With r²SCAN, we obtain for ordered Cd0.5Zn0.5S (P4/mmm) a volume of 18 Å³/atom.
Calculations on niobium indium aluminum carbide (Nb4InAlC2) (P-6m2) (cell parameters taken from V4InAlC2) with DFT-LDA yield a D(E) averaged from about 0.2 eV below to about 0.2 eV above E_F of 0.347 states/eV per atom.
With GGA-PBEsol, we obtain for double perovskite LiLa2RuO6 (+1% uniaxial strain parallel to [100]) a volume of 12 Å³/atom. When unstrained LiLa2RuO6 (P21/c) is measured, the volume is 12.20 Å³/atom (diffraction).
With GGA-PBEsol, we obtain for uranium cobalt silicide (UCo5Si3) (P4/mmm) (remark: doubtful) a net magnetic moment μ of 0.2 μ_B/atom.
Calculations on scandium indium oxide (ScInO3) (P2/m) with MACE-MPA-0 (machine-learned potential) yield a Voigt–Reuss–Hill shear modulus of 12.95 GPa, a Young's modulus (Voigt–Reuss–Hill average) of 35.79 GPa, a Poisson's ratio (Hill) of 0.382, a longitudinal sound speed in the polycrystalline material of 4.522 km s⁻¹, an aggregate shear-wave velocity V_S of 1.978 km s⁻¹ and a θ_D from elastic constants of 241.6 K.
With LDA (VWN), we obtain for the Ta-Co-Al compound Ta3Co4Al (P4/mmm) a D(E) averaged from about 0.2 eV below to about 0.2 eV above E_F of 0.681 states/eV per atom.
Calculations on C6H16ClIN2Zn (C2/c) (under 1 GPa) with SevenNet-l3i5+D3(BJ) (machine-learned potential) yield a volume of 9 Å³/atom. Experiment gives C6H16ClIN2Zn (C2/c) at ambient pressure a volume of 10.90 Å³/atom (100 K, diffraction).
With Stillinger-Weber (force field), we obtain for Cd4SeTeS2 (Amm2) (+1.6% biaxial strain in the (100) plane) a volume of 28 Å³/atom.